## monoclinic Mg1 N2 Si1 (space group Cm, No. 8)
HSE06 hybrid DFT results
calculated min. direct gap: 3.813 eV
experiment: Mg1 N2 Si1 (Pna21): smallest direct gap 6.35 eV (film, optical transmittance)

## monoclinic Ge3 Ti2 (space group C2/m, No. 12)
r2SCAN meta-GGA results
N(E) within ~0.2 eV of E<sub>F</sub>: 0.402 states/eV per atom

## monoclinic Ba4 Pd1 Pt1 (space group C2/m, No. 12)
PET-OMat-S (machine-learned potential) results
bulk modulus B: 12 GPa

## orthorhombic Ge1 La6 Sb2 (space group Amm2, No. 38)
r2SCAN meta-GGA results
N(E) within ~0.2 eV of E<sub>F</sub>: 1.043 states/eV per atom

## tetragonal F6 Mo1 Zn1 (space group I4/mmm, No. 139)
DFT (PBEsol) results
magnetization M: 0.25 μ_B/atom

## rhombohedral Al2 Ba2 Mn1 O6 (space group R-3m, No. 166)
PBEsol+DMFT results
largest lasting magnetic moment of any d shell in the paramagnetic regime: 4.797 μB
maximum instantaneous local moment of a d shell: 4.818 μB

## orthorhombic Hg2 Se3 Sn2 Te1 (space group Amm2, No. 38)
MS-PBEl results
N(E) within ~0.2 eV of E<sub>F</sub>: 0.347 states/eV per atom

## tetragonal Ir3 Nb1 V2 (space group P4/mmm, No. 123)
vdW-DF-C09 results
formation enthalpy: -0.53 eV atom⁻¹